Simulation summary

| Crystal | Space group | Functional | Result | experiment |
|---|---|---|---|---|
| ZnGaAlS4 | I-4 | r²SCAN | D_calc 3.29 g/cm^3; energy above the lowest-energy combination of other phases 3 meV atom⁻¹; cohesive energy per atom 3.86 eV per atom | - |
| LaBN2(01-1) surface | P-1 | r²SCAN | surface energy 1.18 J m⁻² | - |
| FeCo4Al | C2/m | r²SCAN | formation enthalpy -0.20 eV per atom | - |
| CdTiO3 (cadmium titanate) | Pna2_1 | HSE | calculated band gap 3.98 eV | CdTiO3 (Pnma): band gap = 2.8 eV (powder, diffuse reflectance) |